First-principles data

With B3LYP, we obtain for dithulium trisulfide (Tm2S3) in Ia-3 (on the r2SCAN structure) (remark: 4f levels left out) a calculated band-gap energy of 3.62 eV. Measurements on Tm2S3 (cubic) find a band gap of 2.43 eV.
With SCAN, we obtain for layered LiVO2 in R-3m a length of lattice vector a of 2.897 angstrom and a unit-cell parameter c of 14.514 angstrom. Experiment gives it a = 2.83, c = 14.87 Å (298 K).
With PBE+D3, we obtain for rocksalt rubidium bromide an elastic stiffness constant C33 of 34.8 GPa, an elastic stiffness constant C44 of 3.6 GPa and an elastic stiffness constant C66 of 3.6 GPa. When RbBr (Fm-3m) is measured, the C44 is 3.8 GPa (295 K).
Calculations on RuIn3 in P42/mnm with optB86b-vdW yield a formation energy of -0.12 eV per atom.
Calculations on chalcopyrite zinc silicon diphosphide with optB88-vdW yield a calculated band-gap energy of 1.42 eV. Experimentally, it has a band gap of 2.05 eV (chalcopyrite, single crystal, 298 K, approximate value).
Calculations on NaSmP2S6 in P21/c (on the r2SCAN structure) with DFT-HSE06 (remark: 4f levels left out) yield a calculated smallest direct gap of 3.88 eV.
Calculations on jalpaite (Ag3CuS2) with rev-vdW-DF2 yield a length of lattice vector a of 8.352 angstrom and a unit-cell parameter c of 12.316 angstrom. As measured, it has a = 8.637, c = 11.769 Å (powder XRD).
With MS2, we obtain for CuAu-type NbIr a formation energy of -0.54 eV per atom.
With DFT-PBEsol, we obtain for B2 LaAg an elastic stiffness constant C33 of 68.0 GPa, an elastic stiffness constant C44 of 23.9 GPa and an elastic stiffness constant C66 of 23.9 GPa. Experimentally, LaAg (Pm-3m) has a C44 of 20.9 GPa (270 K, elastic constant measurement).
With DFT-r2SCAN, we obtain for OsSb2 in Pnnm a cell volume per atom of 21.7 Å3/atom. In experiments on it, the volume is 20.95 Å³/atom (diffraction).
With RPBE, we obtain for CeCu2Si2 in I4/mmm an elastic stiffness constant C33 of 175 GPa, an elastic stiffness constant C44 of 87.8 GPa and an elastic stiffness constant C66 of 61.6 GPa.
With DFT-PBEsol, we obtain for Co3Al2Si3O12 garnet a m_spin(Co) of 2.53 Bohr magnetons.
Calculations on zinc telluride (ZnTe) with r2SCANh yield a formation energy of -0.62 eV per atom. In experiments on ZnTe (F-43m), the formation enthalpy is -120 kJ/mol (zincblende (B3), 298 K).
Calculations on Li2ZnSnSe4 in Pc with DFT-r2SCAN yield an energy required to separate the solid into free neutral atoms of 3.20 eV per atom.
With LAK, we obtain for hP12-WB2 in P63/mmc a modulus of elasticity in shear (isotropic) of 231 GPa, an orientation-averaged Young's modulus of 561 GPa, a Poisson coefficient ν in the isotropic approximation of 0.215, an elastic stiffness constant C11 of 617 GPa, an elastic stiffness constant C12 of 141 GPa and an elastic stiffness constant C13 of 191 GPa.
Calculations on Na2CdGe2S6 in Cc with r2SCAN+D4 yield a calculated smallest direct gap of 2.82 eV.
With r2SCAN+D4, we obtain for ZnB12O14(OH)10 in P21/c a formation energy of -2.08 eV per atom.
Calculations on MnAl2O4 spinel in Fd-3m with PBE0 yield a calculated smallest direct gap of 5.35 eV.
With r2SCANh, we obtain for scheelite-type hafnium germanate a B0 of 245 GPa. Experiment gives it a bulk modulus of 242 GPa.
With revTPSS, we obtain for full-Heusler Ru2VGe a cell volume per atom of 13.2 Å3/atom.
Calculations on chalcopyrite zinc tin diarsenide in I-42d with optB86b-vdW yield a longitudinal velocity of sound of 4.26 km/s, a shear wave velocity of 2.39 km/s and a TD of 266 K. Experiment gives ZnSnAs2 (I-42d) a transverse speed of sound of 2.49 km/s and a Debye temperature of 271 K (from data near 4 K, thermal conductivity).
With optB88-vdW, we obtain for alpha-pentatantalum trisilicide in I4/mcm a cell volume per atom of 16.0 Å3/atom. In experiments on Ta5Si3 (I4/mcm), the volume is 15.76 Å³/atom (diffraction).
With DFT-r2SCAN, we obtain for Ba2BiInS5 in Cmc21 a cell volume per atom of 27.8 Å3/atom. Experiment gives Ba2BiInS5 (Cmc21) a volume of 27.36 Å³/atom (293 K, diffraction).
Calculations on rutile zinc(II) fluoride with revPBE+D3 (remark: the highest polar mode's) yield a zone-center TO phonon frequency of 359 cm^-1.
Calculations on wurtzite ZnO in P63mc with HSEsol yield a cell volume per atom of 11.6 Å3/atom. In the lab, ZnO (P63mc) shows a volume of 11.90 Å³/atom (293 K, diffraction).
With optB88-vdW, we obtain for CsSc(SeO3)2 in Pnma a calculated band-gap energy of 4.21 eV. When it is measured, the optical gap is 5.2 eV (298 K, UV-vis diffuse reflectance).
With RPBE, we obtain for EuCd2P2 in P-3m1 a net magnetic moment μ of 1.40 μB per atom. In experiments on it, the saturation moment per atom is 1.38 μB (trigonal CaAl2Si2-type, 1.8 K, magnetometry).
With r2SCAN0, we obtain for CsCl-type thallium monobromide in Pm-3m a zone-center TO phonon frequency of 32.2 cm^-1. Experiment gives TlBr (Pm-3m) a zone-centre TO phonon of 43 cm⁻¹ (infrared reflectivity oscillator fit).
Calculations on fluorite terbium(IV) oxide in Fm-3m (4f electrons in the valence) with r2SCAN+U yield a m_spin(Tb) of 6.54 Bohr magnetons. In experiments on it, the ordered moment is 6.25 μB (for Tb).
With rVV10, we obtain for yttrium nickel borocarbide (YNi2B2C) in I4/mmm a formation energy of -0.49 eV per atom.
With DFT-r2SCAN, we obtain for lithium triniobate (LiNb3O8) in P21/c (on the r2SCAN+rVV10 structure) (remark: of the electrons alone, at long wavelengths) an index of refraction of 2.28 and an optical birefringence of 0.101.
With BLYP, we obtain for SrSn2Se4 in Fdd2 (remark: it relaxed far from the starting structure) a calculated band-gap energy of 1.04 eV.